First-principles data

Compound & Symmetry & Case & experiment & Functional & Result \\
\hline
O3-NaRhO$_2$ & - & - & a = 3.097, c = 15.527 Å (diffraction) & PBEsol & lattice constant a 3.122 Å; lattice constant c 15.23 Å; density 6.119 g/cm³; mean distance to the nearest neighbour 2.138 Å; shortest distance from Na to its first shell of neighbours 2.372 Å; longest distance from Na to its first shell of neighbours 2.372 Å \\
CrN & I4/mmm & - & CrN (cubic, Fm-3m): density = 6.14 g/cm³ (theoretical density) & PBEsol & lattice constant a 2.884 Å; lattice constant c 4.059 Å; density 6.493 g/cm³; mean distance to the nearest neighbour 2.029 Å; shortest distance from Cr to its first shell of neighbours 2.029 Å; longest distance from Cr to its first shell of neighbours 2.039 Å \\
K$_4$NaCl$_5$ & I4/m, No. 87 & at p = 4 GPa & - & PBE & lattice constant a 9.348 Å; lattice constant c 5.951 Å; density 2.277 g/cm³; mean distance to the nearest neighbour 2.860 Å; shortest distance from Na to another atom 2.779 Å \\
ZrMoN$_2$ & P-6m2, No. 187 & - & - & PBEsol & lattice constant a 2.936 Å; lattice constant c 5.812 Å; density 8.234 g/cm³; mean distance to the nearest neighbour 2.190 Å \\
NiCu$_2$Zn & P4/mmm, No. 123 & uniaxial strain ε = +1.5% along [001] & unstrained NiCu2Zn (P4/mmm): a = 3.635, c = 3.635 Å & PBE & lattice constant a 3.582 Å; lattice constant c 3.762 Å; density 8.639 g/cm³; mean distance to the nearest neighbour 2.533 Å; shortest distance from Ni to its first shell of neighbours 2.533 Å; longest distance from Ni to its first shell of neighbours 2.597 Å \\
CdZn$_5$S$_3$Se$_3$ & Cm, No. 8 & (001) biaxial strain, ε = -1% & - & PBEsol & lattice constant a 14.47 Å; lattice constant b 3.891 Å; lattice constant c 9.498 Å; density 4.976 g/cm³; mean distance to the nearest neighbour 2.360 Å; shortest distance from Zn to its first shell of neighbours 2.304 Å \\
Zr$_3$CN & R3c, No. 161 & (0001) biaxial strain, ε = +3.6% & - & PBE & lattice constant a 5.918 Å; lattice constant c 15.62 Å; density 6.304 g/cm³; mean distance to the nearest neighbour 2.319 Å; shortest distance from Zr to its first shell of neighbours 2.311 Å; longest distance from Zr to its first shell of neighbours 2.379 Å \\
AlGa$_3$Sb$_4$ & P3m1, No. 156 & - & - & PBE & lattice constant a 4.388 Å; lattice constant c 14.44 Å; density 4.988 g/cm³; mean distance to the nearest neighbour 2.691 Å; shortest distance from Ga to its first shell of neighbours 2.691 Å; longest distance from Ga to its first shell of neighbours 2.701 Å \\
Ta$_3$Zr$_2$NbN$_3$ & Cm, No. 8 & - & - & r2SCAN & lattice constant a 5.411 Å; lattice constant b 9.321 Å; lattice constant c 5.035 Å; density 11.25 g/cm³; mean distance to the nearest neighbour 2.175 Å; β of the conventional cell 90.39 ° \\
Na$_2$CuClBr$_2$ & P3m1, No. 156 & - & - & PBE & lattice constant a 4.062 Å; lattice constant c 9.835 Å; density 3.601 g/cm³; mean distance to the nearest neighbour 2.783 Å \\
Eu$_3$Ni$_6$Al$_2$ & Im-3m, No. 229 & - & - & PBE+U & lattice constant a 9.117 Å \\
BiRu$_2$AsO$_6$ & R3, No. 146 & at p = 3 GPa & - & PBEsol & lattice constant a 5.599 Å; lattice constant c 12.46 Å; density 8.575 g/cm³; mean distance to the nearest neighbour 2.036 Å; shortest distance from Bi to its first shell of neighbours 2.330 Å; longest distance from Bi to its first shell of neighbours 2.454 Å \\
PtNi3GeSi3 & Pm & -2.4% biaxial strain in the (001) plane & - & PBE & lattice constant a 5.220 Å; lattice constant b 3.370 Å; lattice constant c 5.963 Å; density 8.360 g/cm³; mean distance to the nearest neighbour 2.327 Å; shortest distance from Si to its first shell of neighbours 2.251 Å \\
TiMo$_2$Si$_2$C$_5$ & R3m, No. 160 & - & - & PBE & lattice constant a 3.178 Å; lattice constant c 40.89 Å; density 4.960 g/cm³; mean distance to the nearest neighbour 1.946 Å \\
Cd3ZnS4 & P-43m & at 1.5 GPa & - & LDA & lattice constant a 5.616 Å; density 4.976 g/cm³; mean distance to the nearest neighbour 2.367 Å; shortest distance from S to its first shell of neighbours 2.299 Å; longest distance from S to its first shell of neighbours 2.479 Å; change in volume -1.961 % \\
MoFeGe & Pnma, No. 62 & - & - & PBE & lattice constant a 6.069 Å; lattice constant b 3.846 Å; lattice constant c 6.974 Å \\
CuPt-ordered In$_2$SbAs & - & (0001) biaxial strain, ε = -2.4% & - & PBEsol & lattice constant a 4.353 Å; lattice constant c 22.22 Å; density 5.824 g/cm³; mean distance to the nearest neighbour 2.665 Å; shortest distance from Sb to its first shell of neighbours 2.746 Å; longest distance from Sb to its first shell of neighbours 2.816 Å \\
Fe6CoPt & P4/mmm & -1% uniaxial strain along [110] & - & PBE & lattice constant a 4.098 Å; lattice constant c 5.854 Å; density 9.953 g/cm³; mean distance to the nearest neighbour 2.496 Å; shortest distance from Co to its first shell of neighbours 2.474 Å; longest distance from Co to its first shell of neighbours 2.474 Å \\
VCoP & Pnma, No. 62 & - & - & PBE & lattice constant a 5.857 Å; lattice constant b 3.507 Å; lattice constant c 6.684 Å \\
WMoTe$_4$ & - & 2D sheet & - & LDA & lattice constant a 3.458 Å; lattice constant b 5.990 Å; mean distance to the nearest neighbour 2.683 Å; height between the outermost atoms 3.590 Å \\
In$_3$Ga$_2$AlAsN$_5$ & P3m1, No. 156 & at p = 8 GPa & - & PBEsol & lattice constant a 3.379 Å; lattice constant c 34.38 Å; density 6.409 g/cm³; mean distance to the nearest neighbour 2.016 Å; shortest distance from Al to its first shell of neighbours 1.815 Å; longest distance from Al to its first shell of neighbours 2.010 Å \\
AgCu5Sn2 & Pmm2 & +0.8% biaxial strain in the (001) plane & - & r2SCAN & lattice constant a 4.364 Å; density 9.162 g/cm³; mean distance to the nearest neighbour 2.649 Å; strain normal to the (001) plane -0.875 % \\
Ca2Pb3Sn3 & P-4m2 & -1.5% biaxial strain in the (001) plane & - & PBEsol & lattice constant a 4.721 Å; lattice constant c 9.709 Å; density 8.118 g/cm³; mean distance to the nearest neighbour 3.338 Å; shortest distance from Sn to its first shell of neighbours 3.338 Å; longest distance from Sn to its first shell of neighbours 3.411 Å \\
Ti2WSi2Ge4 & C2 & +2.4% uniaxial strain along [010] & - & r2SCAN & lattice constant a 4.806 Å; lattice constant b 8.575 Å; lattice constant c 6.605 Å; density 7.642 g/cm³; mean distance to the nearest neighbour 2.596 Å; shortest distance from W to its first shell of neighbours 2.597 Å \\